Calculated properties

We ran DFT (PBEsol) on CoNiF4 (space group P21/c, #14) (uniaxial [010] strain of -2.25%) and found that its largest on-site spin moment is 2.603 μ_B, its strain energy is 0.945 meV per atom and its uniaxial stress (+ tensile, − compressive) is -0.996 GPa.

We ran RPBE on Ag2MnV3O8 (space group R3m, #160) (remark: not the ground state) and found that its largest on-site spin moment is 4.207 μ_B.

When RbVOF4 (space group Pnma, #62) is calculated with DFT (r2SCAN), the largest on-site spin moment is 0.000 μ_B.

When BiMnPbO5 (space group C2/m) is calculated with PBE+U, the largest on-site spin moment is 1.980 μ_B.

We ran LDA (VWN) on MgVPCl (space group P4/mmm) (-0.75% biaxial strain in the (001) plane) and found that its largest on-site spin moment is 2.402 μ_B.

We ran DFT (PBEsol) on DyBi2O4Br (space group P4/mmm, #123) and found that its largest on-site spin moment is 4.904 μ_B.

When Mn2Fe2PbO8 (space group P21/c, #14) is calculated with DFT (r2SCAN), the largest on-site spin moment is 4.000 μ_B.

When Gd3Ni7BC (space group P63/mmc, #194) is calculated with PBE+U, the largest on-site spin moment is 6.950 μ_B.

We ran PBE+U on Sr4CoTaO8 (space group Cmmm, #65) and found that its largest on-site spin moment is 0.000 μ_B.

When Mn3Sn (space group P63/mmc, #194) (in the ferromagnetic phase) is calculated with DFT (PBEsol), the largest on-site spin moment is 1.661 μ_B. In experiments on Mn3Sn (P63/mmc), the ordered moment is 3 μB (for Mn, by neutron diffraction).

We ran DFT (r2SCAN) on Sr2HfFeO6 (space group Fm-3m, #225) and found that its largest on-site spin moment is 1.736 μ_B.

When VCl2 (space group C2/m, #12) is calculated with DFT (r2SCAN), the largest on-site spin moment is 2.428 μ_B.

When CuMnO2 (space group P-1, #2) (uniaxial [001] strain of +3%) is calculated with DFT (PBEsol), the largest on-site spin moment is 3.472 μ_B. As measured, unstrained CuMnO2 (triclinic low-temperature crednerite (C-1 setting), P-1) has an ordered moment of 3.03 μB (for Mn, 4 K, neutron powder diffraction).

When EuHg2Cd2 (space group P42/mnm) is calculated with PBE+U, the largest on-site spin moment is 6.770 μ_B.

When Li2MnF5 (space group C2/c, #15) is calculated with PBEsol+U (remark: not the ground state), the largest on-site spin moment is 3.693 μ_B.

When Mg2VO4 (space group Fd-3m) (spins alternating (001) planes) is calculated with DFT (LDA), the largest on-site spin moment is 0.890 μ_B and the total energy referenced to the ferromagnetically initialised calculation is 18.78 meV per V atom.

When Cu2CdSnO4 (space group P-3m1) (+0.75% biaxial strain in the (0001) plane) is calculated with hybrid DFT (HSE06), the largest on-site spin moment is 0.217 μ_B.

We ran PBE+U on La4Os4Fe2O19 (space group I222, #23) and found that its largest on-site spin moment is 4.210 μ_B.

We ran DFT (PBE) on ReMnPt4Ga2 (space group R-3m, #166) (at 1.5 GPa) (remark: doubtful: the cell may not be fully relaxed) and found that its largest on-site spin moment is 3.577 μ_B.

We ran DFT (PBEsol) on Ru3HgC (space group Pm-3m, #221) (uniaxial ε_[110] = -3%, ε⊥ = 0) (remark: doubtful) and found that its largest on-site spin moment is 0.000 μ_B.

We ran DFT (PBE) on VCrSi4 (space group P2, #3) and found that its largest on-site spin moment is 0.000 μ_B.

When Mg3FeAl9Si5 (space group P-62m) is calculated with DFT (PBE), the largest on-site spin moment is 0.000 μ_B.

We ran DFT (PBE) on Tl2Pb2CrO6 (space group I4/mmm, #139) (remark: doubtful) and found that its largest on-site spin moment is 1.190 μ_B.

We ran PBE+U on Na8Ni5O10 (space group Cm, #8) and found that its largest on-site spin moment is 1.060 μ_B.

We ran HSEsol on GdYN2 (space group P-6m2) (at 15 GPa) and found that its largest on-site spin moment is 6.837 μ_B.

When a 2D sheet of NiO8Cl2 (under an in-plane biaxial strain of -0.5%) is calculated with PBEsol+U, the largest on-site spin moment is 1.722 μ_B, the strain energy is 0.153 meV per atom and the mean normal membrane stress (tension positive) is -0.295 N/m.

When Ca4VO6 (space group R-3c, #167) is calculated with PBE+U, the largest on-site spin moment is 0.960 μ_B.

When MnNiV2O6 (space group P-1, #2) is calculated with DFT (r2SCAN), the largest on-site spin moment is 4.430 μ_B.

We ran DFT (PBEsol) on PbFe2SnO6 (space group R3, #146) and found that its largest on-site spin moment is 3.709 μ_B and its orientationally averaged effective hole mass (harmonic average) is 1.689 mₑ.

We ran DFT (PBEsol) on MgNi3O4 (space group R-3m, #166) and found that its largest on-site spin moment is 1.251 μ_B.

When CoRhF5 (space group C2/c, #15) is calculated with PBE+U, the largest on-site spin moment is 2.780 μ_B.

We ran DFT (PBE) on GdVO4 (space group I41/amd, #141) (ε_biax = -2% in the (110) plane) and found that its largest on-site spin moment is 6.777 μ_B, its strain energy is 6.224 meV per atom and its mean in-plane stress σ∥ (positive = tensile) is -3.438 GPa.